Calculated properties

1. La2CuTaN4 (P4/mmm): HSE06 theoretical band gap 0.7 eV
2. ZrB6 (Pm-3m): r²SCAN theoretical band gap 0.0 eV
3. ZrMo3 (Pm-3n): r2SCAN+rVV10 theoretical band gap 0.0 eV
4. KC2N2 (Immm): HSE06+D3 theoretical band gap 1.3 eV
5. SrRh2Zn2 (I4/mmm): r²SCAN theoretical band gap 0.0 eV
6. calcium nitride fluoride (Fd-3m): r²SCAN theoretical band gap 2.3 eV
7. CaMg4Hg (Cmmm): PBEsol theoretical band gap 0.0 eV
8. Cs2MnGeCl6 (Amm2): HSE06+D3 theoretical band gap 2.8 eV
9. LuZnPO (P4/nmm): HSE06 theoretical band gap 2.0 eV
10. SbPSe3 (R3m): r2SCAN+rVV10 theoretical band gap 0.5 eV
11. NaTlS (P4/nmm): HSE06 theoretical band gap 1.9 eV
12. Ag4(PO4)I (P2_1/m): HSE06 theoretical band gap 1.8 eV
13. Ag(NH3)Br (P2_1/m): r2SCAN+D4 theoretical band gap 2.7 eV
14. TaPdPt2 (Pmmn): r2SCAN+rVV10 theoretical band gap 0.0 eV
15. lithium borocarbide (P6_3/mmc): DD-r2SCANH theoretical band gap 1.7 eV
16. CaNdAlO4 (I4mm): HSE06 (remark: 4f levels left out) theoretical band gap 4.7 eV
17. Cs2PdI6 (I4/mmm): HSE06 theoretical band gap 1.0 eV
18. ThTe3 (P21/m): HSE06 theoretical band gap 1.0 eV
19. Pd2ZrTe2 (I-42d): HSE06 theoretical band gap 0.6 eV
20. NaPa3O8 (Pm-3m): HSE06 theoretical band gap 4.0 eV
21. distrontium germanide (Fm-3m): HSE06 theoretical band gap 0.8 eV
22. NaLaMgTeO6 (R3): r²SCAN theoretical band gap 3.8 eV
23. K3TaSe4 (I-43m): r2SCAN+rVV10 theoretical band gap 2.3 eV
24. 2H-LiNbSe2: HSE06 theoretical band gap 1.1 eV
25. LiAlS2 (I-42d): an optimally tuned hybrid theoretical band gap 5.6 eV
26. ZnCl2 (R3): HSE06 theoretical band gap 5.8 eV
27. cubic spinel Zn2GeO4 (Fd-3m): HSE06 theoretical band gap 3.5 eV [measured: Zn2GeO4 (R-3): band gap = 4.68 eV]
28. Hg2HfCl6 (P-1): rev-vdW-DF2 theoretical band gap 1.9 eV
29. Na2Zr(BO3)2 (R-3): HSE06 theoretical band gap 6.3 eV
30. AgCu2TaS4 (P-42m): HSE06 theoretical band gap 2.8 eV
31. C15 ScIr2 (Fd-3m): r²SCAN theoretical band gap 0.0 eV [measured: band gap = 0 eV (a metal, no gap)]
32. SrAlSiH (P-3m1): HSE06 theoretical band gap 0.7 eV [measured: SrAlSiH (P3m1): optical gap = 0.63 eV (at an unstated temperature, by optical absorption)]